Calculated properties

Crystal; Space group; System; Theory; Remark; Result; measured
cubic SrSnO3; Pm-3m; -; GGA-PBE; -; low-frequency dielectric constant 90.5; SrSnO3 (perovskite, Pnma): static permittivity = 18 (ceramic, 293 K, at 1 MHz)
La2CoFeO6; P4/mmm; -; optB88-vdW; -; total magnetic moment per atom 0.45 Bohr magnetons per atom; -
Ge6SSe3Te2; C2/m; P = 1.5 GPa; GGA-PBEsol; -; volume per atom 21.9 Å³ per atom; -
KNa7B4O10; P1; -; MACE-MPA-0 (machine-learned potential); -; B0 46 GPa; -
AlB2N3; P-3m1; -; rev-vdW-DF2; -; "unit-cell parameter a 2.711 angstrom; c-axis length 20.53 angstrom; D_calc 2.303 g/cm^3; mean nearest-neighbour distance 1.595 angstrom"; -
MnTiO3-II; -; (0001) biaxial strain, ε = -3%; r2SCAN meta-GGA; -; out-of-plane strain normal to (0001) 3.032 %; -
alpha-GeSe; -; -0.75% [001] uniaxial strain; LDA (VWN); -; calculated smallest direct gap 0.761 eV; unstrained GeSe (Pnma): smallest direct gap = 1.15 eV (single crystal, room-temperature absorption)
CaFe2TiO6; R3; -; MACE-MPA-0 (machine-learned potential); -; "Hill shear modulus 60.17 GPa; VRH-averaged elastic modulus E 159.9 GPa; c11 258.8 GPa; c12 134.5 GPa; c13 96.42 GPa; c33 235.1 GPa"; -
InScO3; C2/m; in the unit cell of InGaO3; rSCAN; -; electron effective mass 0.47 mₑ; -
CdHgSSe; R3m; (0001) biaxial strain, ε = -2%; revPBE; without LO-TO splitting; highest Γ-point phonon frequency 260 cm^-1; -
defect chalcopyrite CdGa2Te4; -; (100) biaxial strain, ε = +2%; GGA-PBEsol; -; "c-axis length 12.03 angstrom; D_calc 5.654 g/cm^3; mean nearest-neighbour distance 2.668 angstrom; minimum first-shell distance around Cd 2.821 angstrom; distance from cadmium to the furthest atom in its first coordination sphere 2.822 angstrom; out-of-plane strain normal to (100) -2.023 %"; unstrained CdGa2Te4 (defect chalcopyrite, I-4): a = 6.093, c = 11.81 Å (298 K), density = 5.77 g/cm³
hexagonal CdTe; P63mc; -; WC; -; electron effective mass 0.06 mₑ; CdTe (F-43m): electron mass = 0.096 m_e (298 K, density-of-states)
CoAuIn4; R-3m; (10-10) biaxial strain, ε = +1.2%; CHGNet 0.3.0 (machine-learned potential); doubtful: it relaxed to a cell whose proportions differ from the given one's by over 8%; volume per atom 22.2 Å³ per atom; -
TiSSe; P-3m1; +2% [1-100] uniaxial strain; PBE+D3(BJ); -; "unit-cell parameter a 3.460 angstrom; c-axis length 11.36 angstrom; D_calc 4.532 g/cm^3; mean nearest-neighbour distance 2.476 angstrom; minimum first-shell distance around Ti 2.423 angstrom; distance from titanium to the furthest atom in its first coordination sphere 2.543 angstrom"; -
IrNi5Cu2Al8; Cmmm; -2.4% [100] uniaxial strain; GGA-PBEsol; -; "unit-cell parameter a 5.688 angstrom; unit cell dimension b 8.294 angstrom; c-axis length 8.280 angstrom; D_calc 7.046 g/cm^3; mean nearest-neighbour distance 2.493 angstrom; minimum first-shell distance around Ni 2.459 angstrom"; -
cubic SrTiO3; Pm-3m; (001) biaxial strain, ε = +1.5%; GGA-PBEsol; -; "lowest ω_opt(Γ) (< 0 if imaginary) -169.4 cm^-1; mean high-frequency relative permittivity 6.359"; unstrained SrTiO3 (Pm-3m): electronic permittivity = 6.1 (from refractive index squared)